Calculated properties

N12 predicts that Cu4MnSe4 (I-42m) (at 16 GPa) has a total magnetic moment per atom of 0.3 μB per atom.
DFT (PBEsol) predicts that AlCo7 (Fm-3m, no. 225) (-0.75% axial strain in the [001] direction) has a density of electronic states g(E) within roughly 0.2 eV on either side of the Fermi level of 1.320 states/eV per atom, a spin polarization near the Fermi level of -61.88 %, a highest spin magnetic moment among all atomic sites of 1.464 Bohr magnetons, an E(ε) − E(0) of 0.270 meV/atom and a longitudinal stress in uniaxial tension (+) or compression (−) of -1.031 GPa.
DFT (PBEsol) gives ordered Ga0.5Al0.5BN2 (R3m, no. 160) an extraordinary minus ordinary refractive index of 0.001.
DFT (PBEsol) predicts that Au2Sb (P63/mmc, no. 194) has a basal-plane ρ_e-ph at 300 K of 13.06 μΩ·cm, a c-axis electron-phonon resistivity at 300 K of 19.01 μΩ·cm, an electron-phonon coupling constant λ of 0.539 and an electron mean free path λ (300 K) of 8.569 nm.
DFT (PBEsol) gives ordered Mg0.4Cd0.4Zn0.2Se (Imm2, no. 44) a conduction-band effective mass of 0.12 m₀.
AM05 predicts that Ag5InF8 (C2/m) has a calculated VBM–CBM gap of 0.3 eV.
PBEsol+SOC gives FeLa2O6Zn (R-3, no. 148) (external pressure of 10 GPa) a density of electronic states g(E) within roughly 0.2 eV on either side of the Fermi level of 0.535 states/eV per atom, a highest spin magnetic moment among all atomic sites of 1.666 Bohr magnetons and a largest orbital moment magnitude on any atom of 0.059 Bohr magnetons.
r2SCAN meta-GGA predicts that MoNV (P4/nmm, no. 129) has a ΔE_f of -0.7 eV atom⁻¹.
DFT (PBEsol) gives ordered K1.5Li0.5O (Ibam, no. 72) a volume of 19 Å3/atom.
DFT (PBEsol) gives CaGa2GePd (I4mm, no. 107) a basal-plane ρλ of 12.99 10⁻¹⁶ Ω m², a ρλ along the c-axis of 15.27 10⁻¹⁶ Ω m², a Poisson's ratio (Voigt–Reuss–Hill average) of 0.331, a polycrystalline longitudinal elastic wave velocity v_l of 4.345 km s⁻¹, a polycrystalline transverse sound velocity of 2.185 km s⁻¹ and an elastic-constant Debye temperature T_D of 274.2 K.
r2SCAN meta-GGA predicts that BiIn2P (P-4m2, no. 115) has a polycrystalline transverse sound velocity of 1.893 km s⁻¹ and an elastic-constant Debye temperature T_D of 199.0 K.
DFT (PBEsol) gives Ga5Nb2Zn (Cmmm, no. 65) (at the lattice parameters of Hf2ZnGa5) a lowest optical-branch frequency at the BZ center (negative for an imaginary mode) of 67.68 cm^-1.
r2SCAN meta-GGA predicts that Ni2B (I4/mcm) (at 3 GPa) has an a-axis length of 4.912 Å, a length of lattice vector c of 4.196 Å, a crystallographic density D_x of 8.412 g/cc, an avg. NN distance r_NN of 2.103 Å, a shortest Ni–neighbor distance in the first coordination shell of 2.106 Å and a longest center-to-vertex distance in the Ni coordination polyhedron of 2.673 Å. As measured, Ni2B (CuAl2 type, I4/mcm) at ambient pressure has a density of 7.9 g/cm³. As measured, Ni2B (I4/mcm) at ambient pressure has a = 4.977, c = 4.235 Å (powder XRD).
r2SCAN meta-GGA gives C5GeSi6 (P31m, no. 157) (shear strain of +3% between the [1-100] and [0001] directions) an E(ε) − E(0) of 4.212 meV/atom and a τ_shear of 3.821 GPa.
PBEsol+D3(BJ) predicts that ordered BaGe1.5Sn0.5 (Pmm2, no. 25) has a calculated VBM–CBM gap of 0.0 eV.
rVV10 predicts that CH2ClF (P21) (at 4 GPa) (remark: without LO-TO splitting) has a maximum zone-center phonon frequency (no LO-TO splitting) of 3171 cm^-1.